Simulation summary

Task: estimate the PBE result for TiVNi2Al [P42/mnm].
Answer: mean atomic volume 13 Å3/atom

Measurements on Mn2Sn (P63/mmc) find a volume of 15.23 Å³/atom (diffraction).
Task: estimate the revTPSS result for Ni2In-type Mn2Sn [P63/mmc].
Answer: mean atomic volume 15 Å3/atom

Q: What does PBEsol give for ordered In0.5Ga0.5As [P3m1, No. 156] (+0.8% (0001) biaxial strain)?
A: The mean atomic volume is 26 Å3/atom.

In the lab, Sr2VO4 (I4/mmm) shows a volume of 13.22 Å³/atom (diffraction).
Task: estimate the vdW-DF result for layered perovskite Sr2VO4 (remark: doubtful).
Answer: mean atomic volume 14 Å3/atom

Q: What does MACE-MPA-0 (machine-learned potential) give for Ba2Sr2Sn3Si5 [Cm, No. 8] (-1% (001) biaxial strain)?
A: The mean atomic volume is 28 Å3/atom.

Task: estimate the PBEsol result for FePtNi6 [P4/mmm] (+1% biaxial strain in the (110) plane).
Answer: mean atomic volume 11 Å3/atom

Q: What does PBE give for Ba2TiSnO6 [P4/mmm, No. 123] (-0.8% (100) biaxial strain)?
A: The mean atomic volume is 14 Å3/atom.

Task: estimate the PBEsol result for SbTiO3 [R3m, No. 160].
Answer: mean atomic volume 13 Å3/atom

Task: estimate the LAK result for gallium antimonide (GaSb) [I-4m2, No. 119] (uniaxial [110] strain of -2.25%).
Answer: mean atomic volume 25 Å3/atom

Q: What does MACE-MPA-0 (machine-learned potential) give for skutterudite-type NiSb3?
A: The mean atomic volume is 25 Å3/atom.

When ZrO2 (Fm-3m) is measured, the volume is 10.99 Å³/atom (diffraction).
Q: What does LDA give for cubic ZrO2 [Fm-3m]?
A: The mean atomic volume is 10 Å3/atom.

Q: What does LDA give for Al2Ge2O5 [P-3m1]?
A: The mean atomic volume is 11 Å3/atom.